DFT results

MS-B86bl predicts that Sc6SnGeN in No. 216 has a near-Fermi-level density of states (DOS, window half-width ≈ 0.2 eV) of 1.071 states/eV per atom.
rVV10 gives ZrW2Se4Te2 in No. 156 a near-Fermi-level density of states (DOS, window half-width ≈ 0.2 eV) of 0.417 states/eV per atom.
optPBE-vdW gives TaMn2P2 in No. 139 a near-Fermi-level density of states (DOS, window half-width ≈ 0.2 eV) of 0.956 states/eV per atom.
r2SCAN+D3(BJ) gives SnTe2 in No. 186 a near-Fermi-level density of states (DOS, window half-width ≈ 0.2 eV) of 0.334 states/eV per atom.
DFT-PBEsol predicts that ordered Ta0.4Nb0.6 in No. 139 (on the lattice of Ta2Mo3) has a near-Fermi-level density of states (DOS, window half-width ≈ 0.2 eV) of 1.317 states/eV per atom, a Voigt–Reuss–Hill shear modulus of 54.41 GPa, a Hill Young's modulus EH of 152.6 GPa, a stiffness matrix element C11 of 357.8 GPa, a stiffness matrix element C12 of 208.9 GPa and a stiffness matrix element C13 of 212.9 GPa.
DFT-PBEsol gives USn in No. 166 (+2.4% uniaxial strain along [0001], other dimensions held) a near-Fermi-level density of states (DOS, window half-width ≈ 0.2 eV) of 2.184 states/eV per atom, an electron spin polarization in an energy window around EF of 56.16 %, a maximum local spin moment of 1.805 Bohr magnetons, a total energy per atom referenced to zero strain of 7.878 meV atom⁻¹ and a stress along the uniaxial loading direction (positive for tension) of 4.506 GPa.
r2SCAN+rVV10 gives Fe4Pt3Ni in No. 47 a near-Fermi-level density of states (DOS, window half-width ≈ 0.2 eV) of 0.587 states/eV per atom, an electron spin polarization in an energy window around EF of -55.44 % and a maximum local spin moment of 3.233 Bohr magnetons.
DFT-r2SCAN gives Ba2MnMoO6 in Fm-3m (at 10 GPa) a near-Fermi-level density of states (DOS, window half-width ≈ 0.2 eV) of 0.238 states/eV per atom, an electron spin polarization in an energy window around EF of 14.89 % and a maximum local spin moment of 4.277 Bohr magnetons. Experiment gives Ba2MnMoO6 (Fm-3m) at ambient pressure an ordered moment of 3.87 μB (for Mn, 1.5 K, neutron powder diffraction).
DFT-r2SCAN gives HfWSe4 in No. 10 a near-Fermi-level density of states (DOS, window half-width ≈ 0.2 eV) of 0.521 states/eV per atom.
HSEsol gives PdAu5Zn4 in Cmmm (on the lattice of PdAu5Cu4) a near-Fermi-level density of states (DOS, window half-width ≈ 0.2 eV) of 0.236 states/eV per atom.
DFT (LDA) gives NbS2 in No. 166 (+1.2% biaxial strain in the (0001) plane) a near-Fermi-level density of states (DOS, window half-width ≈ 0.2 eV) of 0.614 states/eV per atom, a Fermi-surface average of vF of 4.318 10⁵ m/s, a total energy per atom referenced to zero strain of 3.173 meV atom⁻¹ and a mean in-plane stress σ∥ (positive = tensile) of 2.190 GPa.
DFT-PBEsol gives Zr6RuSi2 in No. 189 (on the lattice of Zr6RuGa2) a near-Fermi-level density of states (DOS, window half-width ≈ 0.2 eV) of 0.993 states/eV per atom, a Voigt–Reuss–Hill shear modulus of 57.00 GPa, a Hill Young's modulus EH of 147.2 GPa, a stiffness matrix element C11 of 188.4 GPa, a stiffness matrix element C12 of 61.47 GPa and a stiffness matrix element C13 of 98.82 GPa.
r2SCAN+D3(BJ) predicts that Cd2Zn3Ga3 in No. 155 (+1% biaxial strain in the (0001) plane) (remark: doubtful) has a near-Fermi-level density of states (DOS, window half-width ≈ 0.2 eV) of 0.320 states/eV per atom.
r2SCAN+rVV10 gives TiV2Fe in Immm a near-Fermi-level density of states (DOS, window half-width ≈ 0.2 eV) of 0.554 states/eV per atom and a Fermi-surface average of vF of 4.528 10⁵ m/s.
DFT-PBEsol gives Na2N2F in No. 12 a near-Fermi-level density of states (DOS, window half-width ≈ 0.2 eV) of 0.353 states/eV per atom.
DFT-r2SCAN predicts that CsCl-type AuY has a near-Fermi-level density of states (DOS, window half-width ≈ 0.2 eV) of 0.525 states/eV per atom and a Fermi-surface average of vF of 6.914 10⁵ m/s.